First-principles data

Formula & Symmetry & System & Method & Result & expt. \\
\hline
monoclinic ReMn$_2$Cu$_3$Al$_6$ & C2/m & uniaxially strained by +4.5% along [001], zero transverse strain & DFT-PBE & magnetic moment per atom 0.46 μB/atom & - \\
TaNbAsP & Imm2 & -0.75% biaxial strain in the (001) plane & DFT-r2SCAN & cell length a 3.351 Å; lattice parameter b 3.377 Å; c lattice constant 11.69 Å; mass density 9.534 g/cm³; mean nearest-neighbor separation 2.548 Å; min. Nb–1NN distance 2.553 Å & - \\
orthorhombic YFe$_6$Ge$_6$ & Cmcm & - & DFT-PBE & cell length a 8.169 Å; lattice parameter b 17.70 Å; c lattice constant 5.115 Å & a = 8.113, b = 17.666, c = 5.117 Å (single crystal, 250 K, single-crystal X-ray diffraction, on the paper's own axes) \\
NbWS2Se2 & P3m1 & -1.6% biaxial strain in the (0001) plane & DFT (LDA) & D(E) averaged from about 0.2 eV below to about 0.2 eV above E$_F$ 0.455 states/eV per atom; elastic strain energy 8.211 meV atom⁻¹; ⟨σ$_∥$⟩ (tension positive) -4.207 GPa & - \\
cubic KTaO$_3$ & Pm$\bar{3}$m & +2.4% (111) biaxial strain & DFT-r2SCAN & calculated min. direct gap 2.956 eV & unstrained KTaO3 (Pm-3m): smallest direct gap = 4.15 eV (295 K, spectroscopic ellipsometry) \\
orthorhombic CeGdCuO$_4$ & Cmcm & - & DFT-PBEsol & magnetic moment per atom 1.07 μB/atom & - \\
rhombohedral TiWCB & R3m & - & DFT-PBEsol & D(E) averaged from about 0.2 eV below to about 0.2 eV above E$_F$ 0.372 states/eV per atom; mean Fermi velocity ⟨v$_F$⟩ 4.502 10⁵ m/s & - \\
Hf2VCN2 & P3m1 & - & DFT (LDA) & D(E) averaged from about 0.2 eV below to about 0.2 eV above E$_F$ 0.394 states/eV per atom & - \\
trigonal Hg$_2$Zn$_6$S$_7$Se & P3m1 & +1% (11$\bar{2}$0) biaxial strain & DFT-PBE & hole effective mass (harmonic mean over directions) 0.475 m_0; elastic strain energy 1.255 meV atom⁻¹; ⟨σ$_∥$⟩ (tension positive) 1.097 GPa & - \\
Hf2ZrTiSi4 & Pm & - & DFT-PBEsol & min. Hf–1NN distance 2.647 Å; distance from Hf to its farthest first-shell neighbor 2.909 Å & - \\
monoclinic Au$_4$InGa & C2 & - & DFT (LDA) & calculated E$_{gap}$ 0.00 eV & - \\
orthorhombic In$_3$AlP$_3$Sb & Amm2 & - & DFT (LDA) & formation enthalpy -0.05 eV/atom & - \\